First-principles data

MnFe2Si (space group R-3m), (11-20) biaxial strain, ε = +0.75% by DFT-PBE (remark: doubtful) → volume per atom 11 Å³ per atom; vs experiment: unstrained MnFe2Si (Fm-3m): volume 10.92 Å³/atom (diffraction)